PbBaAsBr (#25), at the lattice parameters of BaPbAsI / GGA-PBE / mean distance to the nearest neighbour 2.981 Å / mean distance from the Br site to its 4 nearest neighbours 3.491 Å
Na (P63/mmc) / LDA / volume 33.3 Å³ per atom [experiment: volume 37.81 Å³/atom (5 K, diffraction)]
AlW3 (R-3m) / MS2 (remark: doubtful: it includes the strain energy of another functional's geometry) / energy of formation 0.20 eV per atom
Na2Nb2O3Se3 (R3) / GGA-PBE / energy of formation -1.42 eV per atom
Ga$_2$CS (#160) / SevenNet-l3i5+D3(BJ) (machine-learned potential) / energy of formation -0.14 eV per atom
Mg2ZnO3 (P-3m1), +0.8% uniaxial strain along [1-100] / rigid-ion Morse (force field) / energy relative to the unstrained cell 0.488 meV/atom / uniaxial stress, positive in tension 2.084 GPa
Ni$_3$Hf (#166) / WC / computed band gap 0.00 eV
MnCdTe$_2$ (#8) / r²SCAN / largest spin moment on one atom 4.376 μB
FeOCl, nanosheet / AM05 (remark: not the ground state) / density of states within about 0.2 eV of the Fermi level 1.010 states/eV per atom / spin polarisation near the Fermi level -48.22 % / largest spin moment on one atom 3.385 μB
PbCdS$_2$ (#123), at p = 6 GPa / GGA-PBE / lowest optical phonon at the zone centre (negative if imaginary) 44.52 cm⁻¹
SnGeSiN$_4$ (#6) / PET-OMat-S (machine-learned potential) / lowest optical phonon at the zone centre (negative if imaginary) 79.54 cm⁻¹
CrSi$_2$ (#225) / r2SCAN+rVV10 / volume 15.2 Å³ per atom [experiment: CrSi2 (P6422): volume 12.02 Å³/atom (diffraction)]